Simulation summary

Q: What does r2SCAN give for a (001) slab of Li3Ni2As2Cl (I4/mmm) (nonmagnetic calculation)?
A: The γ_surf is 0.27 J/m².

Task: estimate the r2SCAN result for Y2Zn2O5 (C2/m).
Answer: formation energy -2.75 eV per atom

Q: What does r2SCAN give for LaF2 (I4/mmm) (no spin)?
A: The volume per atom is 16.7 Å3/atom.

Q: What does r2SCAN+D4 give for Sb2SeBr (R-3m)?
A: The volume per atom is 31.6 Å3/atom.

Task: estimate the r2SCAN result for iron disilicide (FeSi2) (Pnma).
Answer: crystal density 5.02 g/cm^3, formation energy with respect to competing phases 85 meV per atom and energy of cohesion 4.86 eV per atom
In the lab, FeSi2 (β, orthorhombic, Cmce) shows a density of 4.93 g/cm³ (X-ray).

Task: estimate the r2SCAN result for Sr2Ca2Ru5Os3As8 (P2).
Answer: formation energy -0.61 eV per atom

Q: What does G0W0 with spin-orbit coupling give for ZrSnS3 (Pnma)?
A: The computed band-gap energy is 1.99 eV.
When it is measured, the band gap is 1.21 eV (powder, optical measurement).

Q: What does r2SCAN+rVV10 give for Ge3C3Sb2 (P3)?
A: The volume per atom is 20.2 Å3/atom.

Q: What does r2SCAN give for NaScTe2 (R-3m)?
A: The formation energy is -1.42 eV per atom.

Task: estimate the r2SCAN result for Fe4CoAl5 (P4/m).
Answer: largest atom-resolved magnetic moment 2.05 Bohr magnetons, saturation magnetization 0.00 T and unsigned degree of spin polarisation at EF 0.00 %

Task: estimate the r2SCAN result for Sr3RuSb3 (Cmce).
Answer: largest atom-resolved magnetic moment 0.78 Bohr magnetons, saturation magnetization 0.00 T and energy of the lowest non-ferromagnetic order relative to the ferromagnetic state -27 meV per magnetic atom

Q: What does r2SCAN+U give for Bi3WO7 (C2)?
A: The formation energy is -1.63 eV per atom.

Task: estimate the r2SCAN result for BaPdAl2O5 (Cmcm).
Answer: formation energy -2.64 eV per atom

Q: What does r2SCANh give for Cs6MgTl6Sn6 (R-3)?
A: The formation energy is -0.26 eV per atom.

Task: estimate the r2SCAN+U result for K2CuCl4 (P42/mnm).
Answer: crystal density 2.28 g/cm^3 and formation energy with respect to competing phases 31 meV per atom

Task: estimate the r2SCAN result for In2Al (Immm).
Answer: crystal density 6.14 g/cm^3, formation energy with respect to competing phases 165 meV per atom, energy of cohesion 2.63 eV per atom and density of states at the Fermi level 0.44 per eV per atom

Task: estimate the r2SCAN result for Sr5CaRu3H18 (P3m1).
Answer: crystal density 4.15 g/cm^3, formation energy with respect to competing phases 5 meV per atom and energy of cohesion 3.36 eV per atom

Task: estimate the r2SCAN result for Ti3WN6 (Cm).
Answer: formation energy -1.26 eV per atom

Q: What does r2SCAN give for Ti4Mn4Al (P3m1)?
A: The modulus of elasticity in shear is 64 GPa and the tensile modulus is 151 GPa.

Q: What does r2SCAN give for ScMn (P4/mmm)?
A: The volume per atom is 19.4 Å3/atom.

Task: estimate the AMSET (on r2SCAN's bands) result for Cd3BeTe4 (Cmc21).
Answer: μe in the photovoltaic cell 401.4 cm² V⁻¹ s⁻¹ and hole mobility (μh) of the cell's absorber 39.3 cm² V⁻¹ s⁻¹

Task: estimate the r2SCAN result for MgNpRuO6 (P-1).
Answer: crystal density 7.22 g/cm^3, formation energy with respect to competing phases 22 meV per atom and energy of cohesion 5.67 eV per atom

Q: What does r2SCAN give for TaCoRu2 (P4/mmm)?
A: The B0 is 253 GPa.

Task: estimate the r2SCAN result for the (010) surface of MnFeB (Cmcm).
Answer: γ_surf 2.00 J/m²